{"formula": "In2GaP3", "sg": "I-4m2, #119", "xc": "PET-OMAD-S (machine-learned potential)", "B0 [GPa]": 69}
{"formula": "ordered Hg0.5Mg0.5Se0.5Te0.5", "sg": "Pmm2, #25", "xc": "PBEsol", "B0 [GPa]": 43}
{"formula": "MgAl2Se4", "sg": "Fd-3m", "xc": "PBEsol", "B0 [GPa]": 68}
{"formula": "rock-salt LaSe", "sg": "Fm-3m, #225", "xc": "PBE", "B0 [GPa]": 73, "lab value": "bulk modulus = 74 GPa"}
{"formula": "xenotime-type LuAsO4", "xc": "PBEsol", "B0 [GPa]": 147}
{"formula": "Ti2NbTaN4", "sg": "Cmmm", "xc": "PET-MAD-S 1.6 (machine-learned potential)", "B0 [GPa]": 265}
{"formula": "CuPt-ordered In2PAs", "sg": "R3m", "xc": "PBEsol", "B0 [GPa]": 61}
{"formula": "TaNbN2", "sg": "Pmm2", "xc": "PBEsol", "B0 [GPa]": 350}
{"formula": "antiperovskite Ti3InC", "xc": "PET-OMAD-S (machine-learned potential)", "B0 [GPa]": 147}
{"formula": "rock-salt ScAs", "sg": "Fm-3m", "xc": "LDA", "B0 [GPa]": 100}
{"formula": "rock-salt CsCl", "sg": "Fm-3m", "xc": "PBEsol", "B0 [GPa]": 15, "lab value": "CsCl (CsCl type, Pm-3m): bulk modulus = 18.22 GPa (single crystal, 286 K, adiabatic, ultrasonic pulse)"}
{"formula": "L12 ScAl3", "case": "P = 20 GPa", "xc": "PBEsol", "B0 [GPa]": 166, "lab value": "ScAl3 (L12 ordered cubic, Pm-3m) at ambient pressure: bulk modulus = 91.5 GPa (298 K)"}